DFT results

Crystal	Symmetry	Case	Functional	Volume per atom [A^3/atom]	expt.
zincospiroffite (Zn2Te3O8)	-	-	GGA-PBEsol	14.6	volume 14.82 Å³/atom (diffraction)
EuLi2GeS4	I-42m, #121	-	AM05	20.0	-
MnCsBr3	P63/mmc, #194	-	r2SCAN+rVV10	31.6	volume 32.76 Å³/atom (diffraction)
C40 CrSi2	P6222, #180	-	HSE06+D3	11.0	volume 12.02 Å³/atom (diffraction)
ZnTm2S4	Pnma, #62	-	HSE	23.2	volume 23.21 Å³/atom (diffraction)
A15 SnV3	-	-	vdW-DF3-opt2	14.9	volume 15.35 Å³/atom (diffraction)
CuRb2Cl4	Cmce, #64	-	BEEF-vdW	31.2	volume 28.70 Å³/atom (diffraction)
cotunnite-type BaI2	-	-	MS2	42.8	volume 42.18 Å³/atom (diffraction)
sulvanite NbCu3S4	-	-	OFR2	20.1	volume 20.80 Å³/atom (294 K, diffraction)
BaAg2SnS4	I222	-	LAK	26.7	volume 24.78 Å³/atom (diffraction)
InCl3	C2/m, #12	-	optB86b-vdW	26.6	-
312 MAX phase Ti3GeC2	-	-	LAK	12.5	-
orthorhombic FeSi2	-	-	vdW-DF3-opt2	12.4	volume 12.54 Å³/atom (diffraction)
rocksalt SmTe	Fm-3m, #225	valence configuration includes 4f	r2SCANh	36.0	-
V6O13	C2/m, #12	-	AM05	11.2	volume 11.49 Å³/atom (diffraction)
Na2SO3	P-3, #147	-	vdW-DF3-opt2	13.1	volume 13.10 Å³/atom (diffraction)